{"compound": "tetragonal La2CoO4", "space_group": "#139", "method": "SevenNet-l3i5 (machine-learned potential)", "elastic constant C44 [GPa]": 29.92}
{"compound": "RbGaSiO4", "space_group": "P63", "method": "MACE-MPA-0 (machine-learned potential)", "elastic constant C44 [GPa]": 30.57, "Poisson's ratio (Hill average)": 0.259, "longitudinal speed of sound in a polycrystal [km/s]": 5.452, "transverse speed of sound in a polycrystal [km/s]": 3.109, "elastic Debye temperature [K]": 406.6}
{"compound": "In4Ga4Sb3As5", "space_group": "P3m1", "method": "MACE-MPA-0 (machine-learned potential)", "elastic constant C44 [GPa]": 21.03, "Poisson's ratio (Hill average)": 0.296, "Vickers hardness (empirical estimate) [GPa]": 3.505, "longitudinal speed of sound in a polycrystal [km/s]": 3.901, "transverse speed of sound in a polycrystal [km/s]": 2.100, "elastic Debye temperature [K]": 226.8}
{"compound": "Co4MgGe", "space_group": "P-6m2", "method": "SevenNet-l3i5 (machine-learned potential)", "elastic constant C44 [GPa]": 29.02, "Poisson's ratio (Hill average)": 0.336, "longitudinal speed of sound in a polycrystal [km/s]": 5.365, "transverse speed of sound in a polycrystal [km/s]": 2.666, "elastic Debye temperature [K]": 388.7}
{"compound": "fcc Al", "method": "revPBE", "elastic constant C44 [GPa]": 30.11, "measured": "C44 = 28.4 GPa (cubic, single crystal)"}
{"compound": "CuPt-ordered In2PAs", "space_group": "R3m", "method": "MACE-MPA-0+D3(BJ) (machine-learned potential)", "elastic constant C44 [GPa]": 20.05, "Poisson's ratio (Hill average)": 0.337, "Vickers hardness (empirical estimate) [GPa]": 3.580, "longitudinal speed of sound in a polycrystal [km/s]": 4.344, "transverse speed of sound in a polycrystal [km/s]": 2.153, "elastic Debye temperature [K]": 239.1}
{"compound": "hexagonal Sn3P4", "space_group": "#176", "method": "PET-MAD-S 1.6 (machine-learned potential)", "elastic constant C44 [GPa]": 16.19}
{"compound": "B2 RuAl", "method": "LDA", "elastic constant C44 [GPa]": 141.7, "Poisson's ratio (Hill average)": 0.278, "longitudinal speed of sound in a polycrystal [km/s]": 6.904, "transverse speed of sound in a polycrystal [km/s]": 3.829, "elastic Debye temperature [K]": 541.6, "measured": "Poisson's ratio = 0.28 (polycrystal, experimental column of Table 8)"}
{"compound": "Cu", "space_group": "Fm-3m", "method": "PBE", "elastic constant C44 [GPa]": 78.28, "measured": "C44 = 75.1 GPa (A1, single crystal, 298 K, adiabatic)"}
{"compound": "wurtzite InN", "space_group": "#186", "method": "GFN1-xTB (tight binding)", "elastic constant C44 [GPa]": 22.84, "Poisson's ratio (Hill average)": 0.335, "Vickers hardness (empirical estimate) [GPa]": 4.312, "longitudinal speed of sound in a polycrystal [km/s]": 4.326, "transverse speed of sound in a polycrystal [km/s]": 2.156, "elastic Debye temperature [K]": 277.9, "measured": "Vickers hardness = 11.2 GPa, Debye temperature = 660 K (wurtzite, calorimetric, calorimetry); InN (P63mc): C44 = 55 GPa (film, grazing-incidence inelastic x-ray scattering)"}
{"compound": "tetragonal LiAgTe", "space_group": "#129", "method": "MACE-MPA-0 (machine-learned potential)", "elastic constant C44 [GPa]": 12.79, "highest zone-centre vibration of the computed cell [cm⁻¹]": 343.4, "Poisson's ratio (Hill average)": 0.340, "longitudinal speed of sound in a polycrystal [km/s]": 3.186, "transverse speed of sound in a polycrystal [km/s]": 1.567, "elastic Debye temperature [K]": 188.5}
{"compound": "Ta2Hf3Si", "space_group": "P63/mmc", "method": "PET-OMat-S (machine-learned potential)", "elastic constant C44 [GPa]": 61.29, "Poisson's ratio (Hill average)": 0.311, "longitudinal speed of sound in a polycrystal [km/s]": 4.059, "transverse speed of sound in a polycrystal [km/s]": 2.127, "elastic Debye temperature [K]": 260.3}
{"compound": "rock-salt YSe", "space_group": "Fm-3m", "method": "PBE", "elastic constant C44 [GPa]": 12.67, "Poisson's ratio (Hill average)": 0.330, "longitudinal speed of sound in a polycrystal [km/s]": 4.532, "transverse speed of sound in a polycrystal [km/s]": 2.283, "elastic Debye temperature [K]": 264.2}
{"compound": "tetragonal PdNi2", "space_group": "#139", "method": "PET-OMat-S (machine-learned potential)", "elastic constant C44 [GPa]": 111.0, "Poisson's ratio (Hill average)": 0.329, "longitudinal speed of sound in a polycrystal [km/s]": 5.326, "transverse speed of sound in a polycrystal [km/s]": 2.692, "elastic Debye temperature [K]": 388.3}
{"compound": "CaCd3Zn2O6", "space_group": "P3m1", "method": "MACE-MPA-0 (machine-learned potential)", "elastic constant C44 [GPa]": 16.56}
{"compound": "tetragonal ZrPb4Ge5", "space_group": "#82", "method": "PET-OMat-S (machine-learned potential)", "elastic constant C44 [GPa]": 6.58, "Poisson's ratio (Hill average)": 0.436, "longitudinal speed of sound in a polycrystal [km/s]": 2.669, "transverse speed of sound in a polycrystal [km/s]": 0.900, "elastic Debye temperature [K]": 95.25}
{"compound": "rhombohedral ordered In0.5GaAl0.5O3", "space_group": "#146", "method": "MACE-MPA-0 (machine-learned potential)", "elastic constant C44 [GPa]": 73.67, "Poisson's ratio (Hill average)": 0.300, "longitudinal speed of sound in a polycrystal [km/s]": 7.002, "transverse speed of sound in a polycrystal [km/s]": 3.745, "elastic Debye temperature [K]": 571.6}
{"compound": "hexagonal CrTi6C4Ge", "space_group": "#187", "method": "PET-OMat-S (machine-learned potential)", "elastic constant C44 [GPa]": 91.00, "Poisson's ratio (Hill average)": 0.270, "longitudinal speed of sound in a polycrystal [km/s]": 7.985, "transverse speed of sound in a polycrystal [km/s]": 4.481, "elastic Debye temperature [K]": 644.3}
{"compound": "tetragonal TiO2", "space_group": "#136", "system": "in the SnO2 lattice", "method": "rigid-ion Morse (force field)", "elastic constant C44 [GPa]": 54.76, "Poisson's ratio (Hill average)": 0.246, "longitudinal speed of sound in a polycrystal [km/s]": 7.294, "transverse speed of sound in a polycrystal [km/s]": 4.235, "elastic Debye temperature [K]": 611.7, "measured": "unstrained TiO2 (P42/mnm): Poisson's ratio = 0.28 (296 K, purity 99.6%, sample density 4.01 g/cm3); unstrained TiO2 (rutile, P42/mnm): C44 = 124 GPa (298 K), longitudinal speed of sound = 9400 m/s (average value), transverse speed of sound = 5.4 km/s (average value), Debye temperature = 758 K (single crystal, calorimetric, low-temperature limit, helium range)"}
{"compound": "InGa3Se4", "space_group": "P3m1", "method": "rVV10", "elastic constant C44 [GPa]": 9.79, "Poisson's ratio (Hill average)": 0.265}
{"compound": "CaOsO2Se", "space_group": "P4/mmm", "method": "SevenNet-0 (machine-learned potential)", "elastic constant C44 [GPa]": 1.43, "Poisson's ratio (Hill average)": 0.421}
{"compound": "L12 Pt3Ga", "method": "PBEsol", "elastic constant C44 [GPa]": 112.4, "Poisson's ratio (Hill average)": 0.332, "longitudinal speed of sound in a polycrystal [km/s]": 4.505, "transverse speed of sound in a polycrystal [km/s]": 2.261, "elastic Debye temperature [K]": 308.1}
{"compound": "trigonal ordered ZnS0.5Se0.5", "space_group": "#156", "method": "SevenNet-0 (machine-learned potential)", "elastic constant C44 [GPa]": 22.46}
{"compound": "NbW2CN2", "space_group": "P-6m2", "method": "PET-OMAD-S (machine-learned potential)", "elastic constant C44 [GPa]": 209.4, "Poisson's ratio (Hill average)": 0.255, "longitudinal speed of sound in a polycrystal [km/s]": 6.802, "transverse speed of sound in a polycrystal [km/s]": 3.902, "elastic Debye temperature [K]": 592.1}
{"compound": "hexagonal SiC", "space_group": "#187", "method": "MACE-MPA-0 (machine-learned potential)", "elastic constant C44 [GPa]": 80.58}
{"compound": "cubic Ti", "space_group": "#225", "method": "PBEsol", "elastic constant C44 [GPa]": 59.83, "Drude plasma energy (mean over directions) [eV]": 6.038, "resistivity times mean free path, ρλ (mean over directions) [10⁻¹⁶ Ω m²]": 5.258, "Poisson's ratio (Hill average)": 0.352, "longitudinal speed of sound in a polycrystal [km/s]": 5.893, "transverse speed of sound in a polycrystal [km/s]": 2.819, "measured": "Ti (P63/mmc): plasma energy = 2.52 eV (Drude fit by eye to infrared optical constants), Poisson's ratio = 0.34 (>99% pure), longitudinal speed of sound = 6.07 km/s (polycrystal, 295 K), transverse speed of sound = 3.125 km/s (polycrystal, 295 K)"}
{"compound": "tetragonal Pb2TiRuO6", "space_group": "#123", "method": "PET-OMat-S (machine-learned potential)", "elastic constant C44 [GPa]": 68.06}
{"compound": "rhombohedral TaCr4C5", "space_group": "#166", "method": "PET-OMat-S (machine-learned potential)", "elastic constant C44 [GPa]": 164.9, "Poisson's ratio (Hill average)": 0.248, "longitudinal speed of sound in a polycrystal [km/s]": 7.077, "transverse speed of sound in a polycrystal [km/s]": 4.096, "elastic Debye temperature [K]": 648.2}
{"compound": "trigonal Ni3SSe2", "space_group": "#156", "method": "SevenNet-l3i5 (machine-learned potential)", "elastic constant C44 [GPa]": 10.08}
{"compound": "trigonal TiMo3N4", "space_group": "#164", "method": "MACE-MPA-0 (machine-learned potential)", "elastic constant C44 [GPa]": 160.4, "Poisson's ratio (Hill average)": 0.301, "longitudinal speed of sound in a polycrystal [km/s]": 8.820, "transverse speed of sound in a polycrystal [km/s]": 4.703, "elastic Debye temperature [K]": 727.4}
{"compound": "GeTaCSn", "space_group": "P3m1", "method": "PBE", "elastic constant C44 [GPa]": 23.15}
{"compound": "trigonal CaGaAl2As", "space_group": "#156", "method": "PET-OMAD-S (machine-learned potential)", "elastic constant C44 [GPa]": 24.14, "Poisson's ratio (Hill average)": 0.306, "longitudinal speed of sound in a polycrystal [km/s]": 4.808, "transverse speed of sound in a polycrystal [km/s]": 2.544, "elastic Debye temperature [K]": 305.4}